At the r2SCAN+SOC level, trigonal Ca1 Pb2 S3 in P-3m1 shows an average volume per atom of 25.5 Å³ per atom.
According to PET-OMat-S (machine-learned potential), monoclinic B8 Co3 Mn5 in Cm has an average volume per atom of 8.1 Å³ per atom.
At the PBEsol level, tetragonal Au7 Cu1 in I4/mmm shows an average volume per atom of 16.4 Å³ per atom.
At the r2SCAN+D3(BJ) level, triclinic Ag1 F12 Sb2 in P-1 (+0.8% (001) biaxial strain) shows an average volume per atom of 14.2 Å³ per atom. As measured, unstrained Ag1 F12 Sb2 (P-1) has a volume of 14.65 Å³/atom (diffraction).